Simulation summary

1. TaHf5C4 (C2/m, monoclinic): r²SCAN unscreened plasma energy of free electrons 2.92 eV, least unscreened plasma energy over polarisations 2.42 eV, lowest plasmon 21.24 eV, sunlight absorbed by an opaque piece 48 %, daylight through a 10 nm film 31 %, width of hyperbolic range 0.00 eV
2. RhRuCa2Ge2 (P-4m2, tetragonal): r²SCAN unscreened plasma energy of free electrons 2.69 eV, least unscreened plasma energy over polarisations 1.85 eV, lowest plasmon 14.25 eV, sunlight absorbed by an opaque piece 52 %, daylight through a 10 nm film 30 %, width of hyperbolic range 0.00 eV
3. cubic Laves phase Mn2U: r²SCAN unscreened plasma energy of free electrons 3.04 eV, lowest plasmon 10.69 eV, plasmonic quality −ε1/ε2 at 633 nm 0.26, sunlight absorbed by an opaque piece 36 %, daylight through a 10 nm film 16 %, mean interband ε2 from 800 to 2500 nm 57
4. MgLaB (Cmcm, orthorhombic): r²SCAN unscreened plasma energy of free electrons 4.55 eV, least unscreened plasma energy over polarisations 3.09 eV, lowest plasmon 8.72 eV, plasmonic quality −ε1/ε2 at 633 nm 0.56, sunlight absorbed by an opaque piece 36 %, daylight through a 10 nm film 31 %
5. Zr3As2P (P-3m1): r²SCAN unscreened plasma energy of free electrons 4.99 eV, least unscreened plasma energy over polarisations 4.54 eV, lowest plasmon 18.59 eV, sunlight absorbed by an opaque piece 44 %, daylight through a 10 nm film 37 %, width of hyperbolic range 0.00 eV
6. Al3Zn4CuY2 (P-4m2, tetragonal): r²SCAN unscreened plasma energy of free electrons 5.23 eV, least unscreened plasma energy over polarisations 5.02 eV, lowest plasmon 13.52 eV, plasmonic quality −ε1/ε2 at 633 nm 0.01, sunlight absorbed by an opaque piece 39 %, daylight through a 10 nm film 27 %
7. Sc4NbN5 (Immm): r²SCAN unscreened plasma energy of free electrons 4.21 eV, least unscreened plasma energy over polarisations 1.39 eV, lowest plasmon 13.89 eV, plasmonic quality −ε1/ε2 at 633 nm 0.54, sunlight absorbed by an opaque piece 52 %, daylight through a 10 nm film 71 %
8. platinum ditelluride (PtTe2) (R-3m, rhombohedral): r²SCAN+rVV10 unscreened plasma energy of free electrons 2.68 eV, least unscreened plasma energy over polarisations 2.63 eV, lowest plasmon 18.66 eV, interband onset 0.35 eV, sunlight absorbed by an opaque piece 52 %, daylight through a 10 nm film 21 % [lab value: PtTe2 (P-3m1): plasma energy = 3.43 eV (in the basal plane, 10 K, Drude-Lorentz fit to infrared conductivity)]
9. AuHf4C2As (P-6m2, hexagonal): r²SCAN unscreened plasma energy of free electrons 3.64 eV, least unscreened plasma energy over polarisations 1.24 eV, lowest plasmon 18.98 eV, plasmonic quality −ε1/ε2 at 633 nm 0.10, sunlight absorbed by an opaque piece 46 %, daylight through a 10 nm film 42 %
10. ZnRh5Mg4 (P4/mmm, tetragonal): r²SCAN unscreened plasma energy of free electrons 6.71 eV, least unscreened plasma energy over polarisations 6.08 eV, lowest plasmon 15.28 eV, plasmonic quality −ε1/ε2 at 633 nm 0.45, sunlight absorbed by an opaque piece 32 %, daylight through a 10 nm film 37 %
11. Ti2Ta3Mo4 (P-3m1): r²SCAN unscreened plasma energy of free electrons 5.18 eV, least unscreened plasma energy over polarisations 5.11 eV, lowest plasmon 10.98 eV, plasmonic quality −ε1/ε2 at 633 nm 0.06, sunlight absorbed by an opaque piece 35 %, daylight through a 10 nm film 20 %
12. Ga4Au3CuSr2 (P-4m2, tetragonal): r²SCAN unscreened plasma energy of free electrons 5.14 eV, least unscreened plasma energy over polarisations 3.95 eV, lowest plasmon 12.06 eV, plasmonic quality −ε1/ε2 at 633 nm 0.69, sunlight absorbed by an opaque piece 31 %, daylight through a 10 nm film 27 %
13. Cr2V2C3 (C2/m, monoclinic): r²SCAN unscreened plasma energy of free electrons 2.63 eV, least unscreened plasma energy over polarisations 2.03 eV, lowest plasmon 12.79 eV, sunlight absorbed by an opaque piece 44 %, daylight through a 10 nm film 22 %, width of hyperbolic range 0.00 eV
14. ScMg2Au4Zn (R-3m): r²SCAN unscreened plasma energy of free electrons 5.88 eV, least unscreened plasma energy over polarisations 5.81 eV, lowest plasmon 10.31 eV, plasmonic quality −ε1/ε2 at 633 nm 0.88, sunlight absorbed by an opaque piece 26 %, daylight through a 10 nm film 26 %
15. Ga2Mg6N (Fm-3m, cubic): r²SCAN unscreened plasma energy of free electrons 5.29 eV, lowest plasmon 13.16 eV, plasmonic quality −ε1/ε2 at 633 nm 0.08, sunlight absorbed by an opaque piece 31 %, daylight through a 10 nm film 25 %, mean interband ε2 from 800 to 2500 nm 33
16. Y2W3Si4 (P21/c): r²SCAN unscreened plasma energy of free electrons 2.04 eV, least unscreened plasma energy over polarisations 1.69 eV, lowest plasmon 19.03 eV, sunlight absorbed by an opaque piece 47 %, daylight through a 10 nm film 25 %, width of hyperbolic range 0.00 eV
17. Ir2B (Fdd2, orthorhombic): r²SCAN unscreened plasma energy of free electrons 3.03 eV, least unscreened plasma energy over polarisations 2.76 eV, plasmonic quality −ε1/ε2 at 633 nm 0.00, sunlight absorbed by an opaque piece 38 %, daylight through a 10 nm film 20 %, width of hyperbolic range 0.00 eV
18. Hf3SiN (Cmcm): r²SCAN unscreened plasma energy of free electrons 3.57 eV, least unscreened plasma energy over polarisations 2.58 eV, lowest plasmon 19.24 eV, sunlight absorbed by an opaque piece 46 %, daylight through a 10 nm film 29 %, width of hyperbolic range 0.00 eV
19. CaRh2GaSi (I4mm): r²SCAN unscreened plasma energy of free electrons 4.53 eV, least unscreened plasma energy over polarisations 4.03 eV, lowest plasmon 14.26 eV, plasmonic quality −ε1/ε2 at 633 nm 0.02, sunlight absorbed by an opaque piece 45 %, daylight through a 10 nm film 28 %
20. Sc8P3Se4 (C2/m, monoclinic): r²SCAN unscreened plasma energy of free electrons 2.83 eV, least unscreened plasma energy over polarisations 2.61 eV, lowest plasmon 18.08 eV, sunlight absorbed by an opaque piece 54 %, daylight through a 10 nm film 54 %, width of hyperbolic range 0.00 eV
21. Ba2IrAu (P21/m): r²SCAN unscreened plasma energy of free electrons 2.53 eV, least unscreened plasma energy over polarisations 2.14 eV, lowest plasmon 8.32 eV, sunlight absorbed by an opaque piece 55 %, daylight through a 10 nm film 35 %, width of hyperbolic range 0.00 eV
22. La2SbTe (P4/mmm): r²SCAN+rVV10 unscreened plasma energy of free electrons 3.81 eV, lowest plasmon 1.18 eV, width of clear window above plasmon 0.00 eV, sunlight absorbed by an opaque piece 63 %, daylight through a 10 nm film 50 %, width of hyperbolic range 0.00 eV
23. PtPdLa (Cmcm, orthorhombic): r²SCAN unscreened plasma energy of free electrons 3.78 eV, least unscreened plasma energy over polarisations 2.86 eV, lowest plasmon 10.22 eV, sunlight absorbed by an opaque piece 47 %, daylight through a 10 nm film 27 %, width of hyperbolic range 0.00 eV
24. Al2Ga9Ca3 (Immm, orthorhombic): r²SCAN unscreened plasma energy of free electrons 5.33 eV, least unscreened plasma energy over polarisations 4.93 eV, lowest plasmon 13.60 eV, plasmonic quality −ε1/ε2 at 633 nm 0.08, sunlight absorbed by an opaque piece 32 %, daylight through a 10 nm film 14 %
25. GaPdSi (F-43m, cubic): r²SCAN unscreened plasma energy of free electrons 7.34 eV, lowest plasmon 16.58 eV, plasmonic quality −ε1/ε2 at 633 nm 0.25, sunlight absorbed by an opaque piece 34 %, daylight through a 10 nm film 31 %, mean interband ε2 from 800 to 2500 nm 15
26. thiospinel Zr2CuS4: r²SCAN unscreened plasma energy of free electrons 3.20 eV, lowest plasmon 19.60 eV, sunlight absorbed by an opaque piece 65 %, daylight through a 10 nm film 39 %, mean interband ε2 from 800 to 2500 nm 1.8
27. Zn4LaSi3 (P4/mmm, tetragonal): r²SCAN unscreened plasma energy of free electrons 4.32 eV, least unscreened plasma energy over polarisations 2.65 eV, lowest plasmon 14.40 eV, plasmonic quality −ε1/ε2 at 633 nm 0.14, sunlight absorbed by an opaque piece 39 %, daylight through a 10 nm film 19 %
28. Mg2Ir3P (R-3m): r²SCAN unscreened plasma energy of free electrons 3.39 eV, least unscreened plasma energy over polarisations 2.83 eV, lowest plasmon 21.57 eV, plasmonic quality −ε1/ε2 at 633 nm 0.13, sunlight absorbed by an opaque piece 39 %, daylight through a 10 nm film 19 %
29. Au2YLa (Amm2, orthorhombic): r²SCAN unscreened plasma energy of free electrons 3.62 eV, least unscreened plasma energy over polarisations 3.37 eV, lowest plasmon 12.19 eV, plasmonic quality −ε1/ε2 at 633 nm 0.69, sunlight absorbed by an opaque piece 38 %, daylight through a 10 nm film 39 %
30. Zn2Pd2Ca (I4/mmm, tetragonal): r²SCAN unscreened plasma energy of free electrons 5.32 eV, least unscreened plasma energy over polarisations 4.36 eV, lowest plasmon 6.91 eV, plasmonic quality −ε1/ε2 at 633 nm 1.3, sunlight absorbed by an opaque piece 30 %, daylight through a 10 nm film 39 %
31. NbHfP (Pnma, orthorhombic): r²SCAN unscreened plasma energy of free electrons 3.44 eV, least unscreened plasma energy over polarisations 3.03 eV, lowest plasmon 20.94 eV, sunlight absorbed by an opaque piece 44 %, daylight through a 10 nm film 19 %, width of hyperbolic range 0.00 eV
32. Mg14ZnGa (Amm2): r²SCAN unscreened plasma energy of free electrons 5.78 eV, least unscreened plasma energy over polarisations 5.70 eV, lowest plasmon 11.28 eV, plasmonic quality −ε1/ε2 at 633 nm 2.8, sunlight absorbed by an opaque piece 12 %, daylight through a 10 nm film 20 %